According to DFT (r2SCAN), zinc-blende gallium mononitride (space group F4̄3m) (P = 3 GPa) (remark: without LO-TO splitting) has a highest zone-center phonon of 562 cm⁻¹. Experimentally, GaN (F-43m) at ambient pressure has a highest zone-centre phonon of 552 cm⁻¹.

At the DFT (PBEsol) level, PdRhIn2 (space group Fm-3m) (remark: without LO-TO splitting) shows a highest zone-center phonon of 160 cm⁻¹.

At the r2SCAN+D3(BJ) level, Cu₂SiO₃ (space group Cmc2₁) (-1.6% biaxial strain parallel to (100)) (remark: without LO-TO splitting) shows a highest zone-center phonon of 1158 cm⁻¹.

According to DFT (PBEsol), ZnCsAs (space group C2/m) (remark: without LO-TO splitting) has a highest zone-center phonon of 267 cm⁻¹.

According to HSE03, Al₂NiMo (space group Fm3̄m) (+3% (001) biaxial strain, out-of-plane dimension fixed) (remark: without LO-TO splitting) has a highest zone-center phonon of 299 cm⁻¹.

According to DFT (PBEsol), WC-type zirconium monotelluride ([112̄0] axis strained by +1.5%, remaining dimensions unchanged) (remark: without LO-TO splitting) has a highest zone-center phonon of 205 cm⁻¹.

At the DFT (PBEsol) level, GaIn₂Cu₃O₆ (space group C2/m) (remark: without LO-TO splitting) shows a highest zone-center phonon of 673 cm⁻¹.

At the DFT (PBEsol) level, Ba₅Sb₂OSe (space group P4/mmm) (remark: without LO-TO splitting) shows a highest zone-center phonon of 230 cm⁻¹.

At the DFT (PBEsol) level, GaInTe (space group P3m1) (-2% [0001] uniaxial strain) (remark: without LO-TO splitting) shows a highest zone-center phonon of 136 cm⁻¹.

According to DFT (PBEsol), InB₃N₄ (space group P4̄3m) (P = 3 GPa) (remark: without LO-TO splitting) has a highest zone-center phonon of 1005 cm⁻¹.

According to MACE-MPA-0 (machine-learned potential), cinnabar-type mercury(II) telluride (+1.2% [112̄0]/[0001] shear strain) (remark: without LO-TO splitting) has a highest zone-center phonon of 166 cm⁻¹. When HgTe (zinc blende, F-43m) is measured, the highest zone-centre phonon is 116 cm⁻¹ (film, 1.5 K, resonant Raman scattering).

According to DFT (PBEsol), B₃N₂P (space group Imm2) (+2.4% biaxial strain parallel to (100)) (remark: without LO-TO splitting) has a highest zone-center phonon of 936 cm⁻¹.

According to GFN1-xTB (tight binding), InGa3P3Sb (space group R3m) (-0.5% biaxial strain in the (0001) plane) (remark: without LO-TO splitting) has a highest zone-center phonon of 357 cm⁻¹.

At the optB86b-vdW level, AlRhPt₂ (space group P4/mmm) (remark: without LO-TO splitting) shows a highest zone-center phonon of 239 cm⁻¹.

At the DFT (PBEsol) level, PdPtCo₂Si₂ (space group P4mm) (+2.25% [110] uniaxial strain) (remark: without LO-TO splitting) shows a highest zone-center phonon of 433 cm⁻¹.

At the hybrid DFT (HSE06) level, Ga₄Ti₂Lu (space group I4/mmm) (remark: without LO-TO splitting) shows a highest zone-center phonon of 303 cm⁻¹.